Simulation summary

compound & space group & system & method & remark & result & expt. \\
\hline
Pr2Ag2O5 & C2/m & - & SevenNet-0 (machine-learned potential) & - & bulk modulus 80 GPa & - \\
barium strontium iron oxide Ba2SrFeO6 & I4/m, #87 & N substitutional on O (site 1 of 2), site fraction 1/24 & hybrid DFT (HSE06) & - & net spin moment of the cell 17 μB; largest spin moment on one atom 2.703 μB & - \\
B2 ScIr & - & - & rVV10 & doubtful: it includes the strain energy of another functional's geometry & formation energy -1.1 eV per atom & formation enthalpy -179.4 kJ/mol (powder, direct synthesis calorimetry) \\
rubidium nickel sulfide Rb2NiS2 & Immm, #71 & - & hybrid DFT (HSE06) & - & lattice constant a 3.455 Å; lattice constant b 7.349 Å; lattice constant c 9.877 Å & - \\
Pt-Pd-Ag compound PtPd2Ag6 & C2/m, #12 & - & PET-OMat-S (machine-learned potential) & - & shear modulus (Hill average) 36.41 GPa; Young's modulus (Hill average) 98.99 GPa; Poisson's ratio (Hill average) 0.359; longitudinal speed of sound in a polycrystal 3.789 km/s; transverse speed of sound in a polycrystal 1.776 km/s; elastic Debye temperature 232.1 K & - \\
Hf4AlP & I422 & - & HISS & - & computed band gap 0.0 eV & - \\
Ti4RuNi3Si4 & Pm & - & SOGGA & - & density of states within about 0.4 eV of the Fermi level 0.700 states/eV per atom & - \\
V6MnRu & Amm2 & neutral V-on-Ru antisite, 32-atom cell & DFT (PBEsol) & - & density of states within about 0.4 eV of the Fermi level 0.984 states/eV per atom & - \\
wolframite-type MgMoO4 (001) & - & 7.3 Å thick & PET-MAD-S 1.6 (machine-learned potential) & - & surface energy 1.1 J/m² & - \\
eta-AuSn4 (100) & Ccce, #68 & 9.8 Å thick & hybrid DFT (HSE06) & doubtful: the k-mesh, or the interpolation on it, may be too coarse & density of states within about 0.2 eV of the Fermi level 0.363 states/eV per atom & - \\
SrFe2NAs & Cmcm & - & DFT (r2SCAN) & - & formation energy -0.3 eV per atom & - \\
platinum telluride PtTe2 & C2/m, #12 & atomically thin sheet, 1L & HSE06+BSE & - & binding energy of the lowest direct exciton 0.338 eV; energy of the lowest bright exciton 1.127 eV & - \\